DFT results

r2SCAN+rVV10 run on Cs3CdIn8 (I-4m2) finished: theoretical bandgap = 0.00 eV
GW (G0W0 from r2SCAN) run on Na3Sc(BO3)2 (P21/c, no. 14) finished: theoretical bandgap = 6.88 eV
r2SCAN+rVV10 run on KCaTaS4 (Pnma, no. 62) finished: theoretical bandgap = 2.87 eV
HSE06 run on Cs2GeO3 (C2/m, no. 12) finished: theoretical bandgap = 5.23 eV
HSE06 run on KTl4F5 (I4/m, no. 87) finished: theoretical bandgap = 3.92 eV
HSE06 run on Li3Au2I5 (C222) finished: theoretical bandgap = 3.08 eV
HSE06 run on PbBI5 (P4/n) finished: theoretical bandgap = 2.47 eV
r2SCAN run on Na2LiPd4In (P4/mmm, no. 123) finished: theoretical bandgap = 0.00 eV
r2SCAN+rVV10 run on Ca2HfS4 (Pbam, no. 55) finished: theoretical bandgap = 1.72 eV
HSE06 run on LiBa2SbTe (P-6m2, no. 187) finished: theoretical bandgap = 1.62 eV
r2SCAN+rVV10 run on RbAuSe (Cmcm, no. 63) finished: theoretical bandgap = 2.11 eV
r2SCAN+rVV10 run on TeO2 (P21, no. 4), without spin polarization finished: theoretical bandgap = 3.84 eV; vs measured: TeO2 (α, P41212): optical gap 3.75 eV
r2SCAN run on Rb2BiH (Pnma, no. 62) finished: theoretical bandgap = 1.01 eV
HSE06 run on HgAsO3 (P-31m) finished: theoretical bandgap = 2.59 eV
r2SCAN run on LaBiO3 (P21/c) finished: theoretical bandgap = 3.26 eV
r2SCAN run on Cu3N (Pm-3m, no. 221) finished: theoretical bandgap = 0.23 eV; vs measured: band gap 1.75 eV
HSE06 run on Ca2SnO4 (Pbam) finished: theoretical bandgap = 4.55 eV; vs measured: band gap 5.05 eV
PBEsol run on SrRhPb3 (P-6m2, no. 187) finished: theoretical bandgap = 0.00 eV
r2SCAN run on ReZn (P-3m1) finished: theoretical bandgap = 0.00 eV
r2SCAN run on LiBF4 (P21, no. 4) finished: theoretical bandgap = 9.80 eV
HSE06 run on NbOBr2 (P-1, no. 2) finished: theoretical bandgap = 1.68 eV
HSE06 run on Al3PS3 (Pm, no. 6) finished: theoretical bandgap = 2.85 eV
an optimally tuned hybrid with spin-orbit coupling run on AuPH2 (I-42d, no. 122) finished: theoretical bandgap = 3.96 eV
r2SCAN run on PbF2 (P-62m, no. 189) finished: theoretical bandgap = 3.64 eV; vs measured: PbF2 (CaF2 type, Fm-3m): band gap 5.0 eV (approximate)
HSE06 run on BaTeO3 (R3m, no. 160) finished: theoretical bandgap = 2.90 eV; vs measured: BaTeO3 (P21/m): optical gap 3.8 eV (from a Tauc plot for direct transitions, at an unstated temperature, by diffuse reflectance, on a powder)
r2SCAN+rVV10 run on LiNbCl6 (R-3, no. 148) finished: theoretical bandgap = 2.35 eV
HSE06 run on Na2HgS2 (Pnnm, no. 58) finished: theoretical bandgap = 2.84 eV
G0W0 with spin-orbit coupling run on SnF3 (R-3, no. 148) finished: theoretical bandgap = 6.10 eV
r2SCAN+D4 run on MoO3 (R3m) finished: theoretical bandgap = 2.43 eV; vs measured: MoO3 (orthorhombic alpha-MoO3, Pnma): band gap 3.2 eV
HSE06 run on KZnSb (P63/mmc) finished: theoretical bandgap = 1.42 eV
DD-r2SCANH run on NaSi2P3 (Cmc21) finished: theoretical bandgap = 2.25 eV
r2SCANh run on AgMoO2(AsO4) (P212121, no. 19) finished: theoretical bandgap = 2.77 eV